crystal  space group  system  lab value  method  result
AgSe3SrY  Cmcm  (100) biaxial strain, ε∥ = +1.5%, ε⊥ = 0  -  DFT-PBEsol  theoretical smallest valence-to-conduction band gap at the same k-point 1.498 eV
Co2Cu8Pt  C2/m  -  -  DFT (LDA)  magnetization M 0.28 μB per atom
C3V2W2  C2/m  -  -  DFT-r2SCAN  density of states within about 0.2 eV of the Fermi energy 0.505 states/eV per atom
B2Hf3  P4/mbm  same cell size and shape as Ta3B2  -  PET-OMat-S (machine-learned potential)  bulk modulus B 247 GPa
ordered Rb0.5K0.5Br0.5I0.5  P4/mmm  -0.8% (110) biaxial strain  -  DFT-r2SCAN  theoretical smallest valence-to-conduction band gap at the same k-point 4.714 eV
NiWSe4  P2/c  -  -  r²SCAN+rVV10  average volume per atom 18.9 Å³ per atom
CaFeH6Sr  F-43m  -  -  MACE-MPA-0 (machine-learned potential)  longitudinal sound velocity vl (polycrystalline) 5.440 km/s; transverse sound velocity vt of the polycrystalline aggregate 3.102 km/s; Debye temperature ΘD from the average sound velocity 469.1 K
CO2  Pbcn  at 3 GPa  -  DFT (LDA)  lowest q = 0 optical phonon frequency ν_opt (minus sign if imaginary) 16.96 cm^-1
CdGe3Se2Te2  R3m  -  -  DFT-PBEsol  average volume per atom 24.0 Å³ per atom
KIrSe2  R-3m  on the lattice of KIrS2  -  DFT-HSE06  theoretical smallest valence-to-conduction band gap at the same k-point 2.213 eV; polycrystalline shear modulus in the Voigt-Reuss-Hill approximation 46.09 GPa; Hill Young's modulus EH 121.9 GPa; elastic modulus C11 225.1 GPa; elastic modulus C12 91.29 GPa; elastic modulus C13 84.37 GPa
InPd3Sn2  P63/mmc  -  -  DFT-PBEsol  E_f -0.47 eV per atom
AgNbO3  C2/m  -  AgNbO3 (Pbcm): band gap 2.8 eV (polycrystal, UV-vis absorption)  DFT (LDA)  theoretical smallest valence-to-conduction band gap at the same k-point 1.655 eV